Calculated properties

compound  symmetry  method  result  expt.
chalcopyrite zinc germanium diarsenide  I-42d  BEEF-vdW  calculated band gap 0.0 eV  band gap 1.15 eV
C15 NbCr2  Fd-3m  r2SCAN0  lattice constant a 7.296 Å  a = 6.99 Å (MgCu2 type)
HgCl  I4/mmm  PBEsol  lattice constant a 4.447 Å; lattice constant c 10.934 Å  a = 4.478, c = 10.91 Å (calomel, tetragonal)
CaCu5-type LaNi5  P6/mmm  LAK  lattice constant a 5.081 Å; lattice constant c 4.017 Å  a = 5.017, c = 3.987 Å (quoted from Buschow and van Mal)
delafossite CuGaO2  R-3m  optB86b-vdW  formation energy -1.4 eV/atom  -
iron(II) orthosilicate  Pnma  r2SCANh  volume 11 Å³/atom  volume 11.01 Å³/atom (diffraction)
tetragonal bismuth(III) oxybromide  -  r2SCANh  calculated least direct gap 3.49 eV  smallest direct gap 3.0 eV (293 K, optical absorption)
CeCu2Si2  I4/mmm  rVV10  elastic constant C33 182 GPa; elastic constant C44 87.2 GPa; elastic constant C66 62.2 GPa  -